Calculated properties

LaCrTeO6 [#163] by r2SCAN meta-GGA → max. atomic moment 2.40 μB, saturation magnetization 0.00 T, min(E_non-FM) − EFM -7 meV per magnetic atom
Sr2CrWO6 [C2/m] by r2SCAN+U → max. atomic moment 2.34 μB, saturation magnetization 0.00 T, min(E_non-FM) − EFM -90 meV per magnetic atom
IrF5 [#15] by r2SCAN meta-GGA → max. atomic moment 0.83 μB, saturation magnetization 0.00 T, min(E_non-FM) − EFM -16 meV per magnetic atom
LiCoAs [P4/nmm] by r2SCAN meta-GGA → max. atomic moment 0.85 μB, saturation magnetization 0.00 T, absolute spin polarisation at the Fermi level 0.0 %, min(E_non-FM) − EFM -9 meV per magnetic atom
Mn3AsS2 [#63] by r2SCAN meta-GGA → max. atomic moment 4.08 μB, saturation magnetization 0.00 T, absolute spin polarisation at the Fermi level 0.0 %, min(E_non-FM) − EFM -94 meV per magnetic atom
LaGeRuO6 [P-31m] by r2SCAN meta-GGA → max. atomic moment 1.42 μB, saturation magnetization 0.00 T, min(E_non-FM) − EFM -138 meV per magnetic atom
MgCoGa2 [#12] by r2SCAN meta-GGA → max. atomic moment 1.63 μB, saturation magnetization 0.00 T, absolute spin polarisation at the Fermi level 0.0 %, min(E_non-FM) − EFM -25 meV per magnetic atom
TaMnCo2 [#225] by r2SCAN meta-GGA → max. atomic moment 3.56 μB, saturation magnetization 1.33 T, absolute spin polarisation at the Fermi level 81 %, min(E_non-FM) − EFM 115 meV per magnetic atom
Li3Fe5O12 [#146] by r2SCAN+U (remark: the magnetic order is undecided) → max. atomic moment 3.84 μB, saturation magnetization 0.20 T, absolute spin polarisation at the Fermi level 15 %, min(E_non-FM) − EFM -60 meV per magnetic atom
LaMnO3 [#74] by r2SCAN+U → max. atomic moment 3.50 μB, saturation magnetization 0.77 T, absolute spin polarisation at the Fermi level 100 %, min(E_non-FM) − EFM 133 meV per magnetic atom [lab value: LaMnO3 (orthorhombic, Pnma): ordered moment = 3.7 μB (for Mn, 4.2 K)]
Ti2TaCo6Ge3 [I4/mmm] by r2SCAN meta-GGA → max. atomic moment 1.28 μB, saturation magnetization 0.54 T, absolute spin polarisation at the Fermi level 100 %, min(E_non-FM) − EFM 42 meV per magnetic atom
Ga2VSe4 [#164] by r2SCAN+rVV10 → max. atomic moment 2.36 μB, saturation magnetization 0.00 T
Cr2NbVO8 [Imm2] by r2SCAN+U → max. atomic moment 2.37 μB, saturation magnetization 0.56 T, min(E_non-FM) − EFM 2 meV per magnetic atom
FeOF [#14] by r2SCAN+U → max. atomic moment 3.81 μB, saturation magnetization 0.00 T, min(E_non-FM) − EFM -255 meV per magnetic atom [lab value: FeOF (P42/mnm): ordered moment = 4.8 μB (for Fe, 4.2 K)]
FeNiSi2 [#4] by r2SCAN meta-GGA → max. atomic moment 0.85 μB, saturation magnetization 0.00 T, absolute spin polarisation at the Fermi level 0.0 %
CeIr2AlSi [#129] by DFT (PBE) → max. atomic moment 0.53 μB, saturation magnetization 0.09 T, absolute spin polarisation at the Fermi level 27 %, min(E_non-FM) − EFM 2 meV per magnetic atom
Fe(SO4)F [#15] by DFT (PBE) → max. atomic moment 3.79 μB, saturation magnetization 0.00 T, min(E_non-FM) − EFM -122 meV per magnetic atom [lab value: ordered moment = 4.32 μB (for Fe, at 2 K, by neutron diffraction)]
Ba4MnTaO8 [Cmmm] by r2SCAN+U → max. atomic moment 3.39 μB, saturation magnetization 0.00 T, min(E_non-FM) − EFM -2 meV per magnetic atom
EuMg(CO3)2 [R32] by r2SCAN meta-GGA (remark: the magnetic order is undecided) → max. atomic moment 6.81 μB, saturation magnetization 0.71 T, min(E_non-FM) − EFM 0.0 meV per magnetic atom
pyrochlore Cd2Os2O7 by HSE06 hybrid DFT → max. atomic moment 1.28 μB, saturation magnetization 0.00 T, min(E_non-FM) − EFM -181 meV per magnetic atom [lab value: ordered moment = 0.59 μB (for Os, by neutron diffraction)]
SrAgO2 [#63] by r2SCAN meta-GGA → max. atomic moment 0.14 μB
Li2Mn3CuP3 [#129] by r2SCAN meta-GGA → max. atomic moment 3.60 μB, saturation magnetization 0.00 T, min(E_non-FM) − EFM -442 meV per magnetic atom
LiNbCl3 [#161] by r2SCAN meta-GGA → max. atomic moment 1.80 μB, saturation magnetization 0.00 T, min(E_non-FM) − EFM -17 meV per magnetic atom
Rb2CuFeCl6 [#139] by HSE06 hybrid DFT → max. atomic moment 4.06 μB, saturation magnetization 0.00 T, min(E_non-FM) − EFM -63 meV per magnetic atom